First-principles data

Calculations on Ba(IO3)2·H2O [C2/c] with DFT-LDA yield a lattice constant a of 12.806 Å, a lattice constant b of 7.702 Å, a lattice constant c of 8.767 Å and a cell angle β of 131.11 degrees. Experimentally, it has b = 7.981 Å (single crystal, 295 K, single-crystal X-ray diffraction, on the paper's own axes).
With BLYP, we obtain for Heusler Pd2TiSn [Fm-3m] a net moment of 0.0 μB/atom.
With r2SCAN meta-GGA, we obtain for jeppeite (K2Ti6O13) an energy of formation of -3.2 eV/atom.
With OFR2, we obtain for chalcopyrite CdGeAs2 an energy of formation of -0.1 eV/atom. In experiments on it, the formation enthalpy is -64.8 kJ/mol, or -0.168 eV/atom.
Calculations on RbSn2Br5 (rubidium tin bromide) [I4/mcm] with HSE06+D3 yield a computed band gap of 3.0 eV. Experimentally, it has a band gap of 3.08 eV (powder, diffuse reflectance).
With PBE0, we obtain for rock-salt HfN [Fm-3m] an isotropic shear modulus of 169 GPa, an isotropic Young's modulus of 425 GPa, an isotropic Poisson's ratio of 0.255, an elastic constant C11 of 626 GPa, an elastic constant C12 of 122 GPa and an elastic constant C13 of 122 GPa. Experimentally, HfN (Fm-3m) has a shear modulus of 202 GPa (cubic), a Young's modulus of 530 GPa (fcc), a Poisson's ratio of 0.25 (cubic), a C11 of 679 GPa (295 K, neutron scattering) and a C12 of 119 GPa (295 K, neutron scattering).
Calculations on perovskite KMgF3 [Pm-3m] with vdW-DF3-opt2 yield a bulk modulus of 73 GPa. In the lab, KMgF3 (Pm-3m) shows a bulk modulus of 75.1 GPa (adiabatic).
With r²SCAN+D4, we obtain for CsSCN [Pnma] a volume of 26 Å³/atom. Measurements on it find a volume of 26.31 Å³/atom (diffraction).
With DFT-LDA, we obtain for langbeinite-type Tl2Cd2(SO4)3 an energy of formation of -1.6 eV/atom.
Calculations on Gd2CuO4 [I4/mmm] with RPBE yield an energy of formation of -2.4 eV/atom.
Calculations on zircon-type YAsO4 with r²SCANh yield a computed band gap of 5.9 eV.
Calculations on aragonite CaCO3 with HSEsol (remark: of the electrons alone, at long wavelengths) yield a refractive index of 1.65 and a birefringence of 0.148. When it is measured, the refractive index is 1.632 (aragonite, at 589 nm, mean of principal indices) and the size of the birefringence is 0.155 (aragonite, at 589 nm).